With WC, we obtain for antiperovskite Fe₃MnN a density of states within about 0.2 eV of the Fermi level of 1.413 states/eV per atom, a spin polarisation near the Fermi level of -14.69 % and a largest spin moment on one atom of 3.433 μB.

With DFT-r2SCAN, we obtain for SnHfO₄ (P4/mmm) (external pressure of 8 GPa) a volume of 10.5 Å³ per atom.

With PW91, we obtain for monoclinic hafnium(IV) oxide a calculated smallest direct gap of 4.012 eV. Measurements on HfO2 (P21/c) find a smallest direct gap of 5.61 eV (monoclinic, powder, 300 K, diffuse reflectance).

With PET-OMat-S (machine-learned potential), we obtain for Ta5MoC6 (C2/m) a bulk modulus of 322 GPa.

With DFT-PBEsol, we obtain for a sheet of ZrS2 (-1.5% biaxial strain in its plane) (remark: without LO-TO splitting) a highest zone-center phonon frequency of 354 cm⁻¹.

Calculations on WMo3Si8 (C2/m) with SevenNet-l3i5 (machine-learned potential) yield a lowest optical phonon at the zone centre (negative if imaginary) of 90.48 cm⁻¹.

With PBE+D3(BJ), we obtain for ordered Hf₀.₅Zr₀.₂₅Ti₀.₂₅S₂ (P2/m) (under uniaxial strain of +1.5% in the [010] direction) a lattice constant a of 8.334 Å, a lattice constant b of 3.615 Å, a lattice constant c of 8.413 Å, a density of 4.944 g/cm³, a mean distance to the nearest neighbour of 2.495 Å and a shortest distance from Zr to its first shell of neighbours of 2.554 Å.

Calculations on PbZr3O4H6 (Fm-3m) (at 12 GPa) with DFT-PBEsol yield a lattice constant a of 10.32 Å, a density of 6.661 g/cm³ and a mean distance to the nearest neighbour of 2.046 Å.

With EAM (force field), we obtain for TaW3Ag (Cm) (-1% uniaxial strain along [001]) an energy relative to the unstrained cell of 1.669 meV/atom and a uniaxial stress, positive in tension of -3.188 GPa.

With SevenNet-0 (machine-learned potential), we obtain for silicon diphosphate (P6₃/m) (remark: without LO-TO splitting) a highest zone-center phonon frequency of 1209 cm⁻¹. When SiP2O7 (cubic, Pa-3) is measured, the highest zone-centre phonon is 1234 cm⁻¹ (polycrystal, Ag mode, Raman spectroscopy).

Calculations on Ba₄P₂FCl (C2/m) with DFT-PBEsol (remark: doubtful) yield a hole mass (harmonic mean over directions) of 1.364 m_e.

Calculations on ordered Sn₀.₁₂₅Ge₀.₈₇₅Se (Cm) with DFT (LDA) yield a calculated smallest direct gap of 0.692 eV.